DFT results

Tl3InSn3O12 (P-1) was studied in HSEsol, where its V/N equals 12.4 Å^3/atom. Be3CdPo4 (I-42m) was studied in r2SCAN+rVV10, where its V/N equals 27.8 Å^3/atom. Ta2O5 (Pnma) was studied in DFT-r2SCAN, where its V/N equals 17.8 Å^3/atom. In experiments on Ta2O5 (Pmmm), the volume is 12.73 Å³/atom (diffraction). Within r2SCAN+U+rVV10, Lu2V2Si3O12 (I41/acd) is found to have a V/N of 11.0 Å^3/atom. SrThSbS (P4/nmm) was studied in r2SCAN+rVV10, where its V/N equals 30.0 Å^3/atom. Within r2SCAN+rVV10, HgBe3Te4 (P-43m) is found to have a V/N of 25.3 Å^3/atom. Al2Zr2P2F7 (I4/mmm) was studied in DFT-r2SCAN, where its V/N equals 14.4 Å^3/atom. Within DFT-r2SCAN, Sn(PO4)F (C2/c) is found to have a V/N of 13.1 Å^3/atom. Pd2CuSb (Fm-3m) was studied in DFT-r2SCAN, where its V/N equals 15.7 Å^3/atom. Within DFT-r2SCAN, Sc2Co2NiSi (Cmcm) is found to have a V/N of 13.7 Å^3/atom. Within DFT-r2SCAN, Zr16O7N17 (P1) is found to have a V/N of 13.1 Å^3/atom. Ag7Nb8O24 (R3) was studied in DFT-r2SCAN, where its V/N equals 13.6 Å^3/atom. Within r2SCAN+U, Gd16Ti15O45(BO3) (P1) is found to have a V/N of 11.9 Å^3/atom. NaTiTa2N4 (R-3m) was studied in DFT-r2SCAN, where its V/N equals 11.0 Å^3/atom. ordered In0.2Ga0.7Al0.1As (P1) was studied in r2SCAN+rVV10, where its V/N equals 23.5 Å^3/atom. Co7GeN (F-43m) was studied in DFT-r2SCAN, where its V/N equals 10.4 Å^3/atom. Within r2SCAN+rVV10, KTi8Nb4TlPb2Sn3 (C2/m) is found to have a V/N of 20.7 Å^3/atom. Within r2SCAN+rVV10, Ge15P8Te3Se (Pm-3n) is found to have a V/N of 20.2 Å^3/atom. Within DFT-r2SCAN, La3SiN4 (I4/mcm) is found to have a V/N of 15.8 Å^3/atom. Ca2Sc3Ge3 (P6_3/mcm) was studied in DFT-r2SCAN, where its V/N equals 22.9 Å^3/atom. ordered TiFe2Ge0.5Si0.5 (P4/mmm) was studied in DFT-PBEsol, where its V/N equals 11.4 Å^3/atom. CdAlSbS (R3m) was studied in r2SCAN+rVV10, where its V/N equals 27.0 Å^3/atom. Gd2NH3 (I-42d) was studied in DFT-r2SCAN, where its V/N equals 13.4 Å^3/atom. HgZn2Be2S5 (P2/c) was studied in r2SCAN+rVV10, where its V/N equals 18.4 Å^3/atom.